Simulation summary

When tetragonal CdMgTe4Zn2 (P-42m) is calculated with SevenNet-0 (machine-learned potential) (remark: without LO-TO splitting), the maximum zone-center phonon frequency (no LO-TO splitting) is 240 cm-1.
We ran DFT-PBEsol on orthorhombic CuTi3 (Immm) (remark: without LO-TO splitting) and found that its maximum zone-center phonon frequency (no LO-TO splitting) is 291 cm-1.
We ran DFT-HSE06 on MoSi2-type AlAu2 (I4/mmm) (uniaxially strained by +1.6% along [110], zero transverse strain) (remark: without LO-TO splitting) and found that its maximum zone-center phonon frequency (no LO-TO splitting) is 195 cm-1.
We ran DFT-r2SCAN on cadmium tin diphosphide chalcopyrite (remark: without LO-TO splitting) and found that its maximum zone-center phonon frequency (no LO-TO splitting) is 345 cm-1.
We ran DFT-PBEsol on KBa2O6At (R-3) (remark: without LO-TO splitting) and found that its maximum zone-center phonon frequency (no LO-TO splitting) is 641 cm-1.
We ran DFT-PBEsol on cubic CoPt7 (Fm-3m) (remark: without LO-TO splitting) and found that its maximum zone-center phonon frequency (no LO-TO splitting) is 211 cm-1.
When Al2O3 (C2/m) is calculated with DFT-r2SCAN (remark: without LO-TO splitting), the maximum zone-center phonon frequency (no LO-TO splitting) is 879 cm-1. Measurements on Al2O3 (corundum, R-3c) find a highest zone-centre phonon of 751 cm⁻¹ (ceramic, Raman backscattering).
We ran r2SCAN+D3(BJ) on In2Ga2S3Se (R3m) (remark: without LO-TO splitting) and found that its maximum zone-center phonon frequency (no LO-TO splitting) is 325 cm-1.
When orthorhombic CN2V3 (Immm) is calculated with PET-OMat-S (machine-learned potential) (remark: without LO-TO splitting), the maximum zone-center phonon frequency (no LO-TO splitting) is 699 cm-1.
We ran DFT-PBEsol on VCo3Ga2 (P4/mmm) (remark: without LO-TO splitting) and found that its maximum zone-center phonon frequency (no LO-TO splitting) is 303 cm-1.
We ran DFT-PBEsol on orthorhombic AlN3Zr2 (Immm) (remark: without LO-TO splitting) and found that its maximum zone-center phonon frequency (no LO-TO splitting) is 645 cm-1.
We ran CAM-B3LYP on tetragonal indium orthovanadate (I41/a) (remark: without LO-TO splitting) and found that its maximum zone-center phonon frequency (no LO-TO splitting) is 882 cm-1. Experiment gives InVO4 (Cmcm) a highest zone-centre phonon of 918 cm⁻¹ (Raman).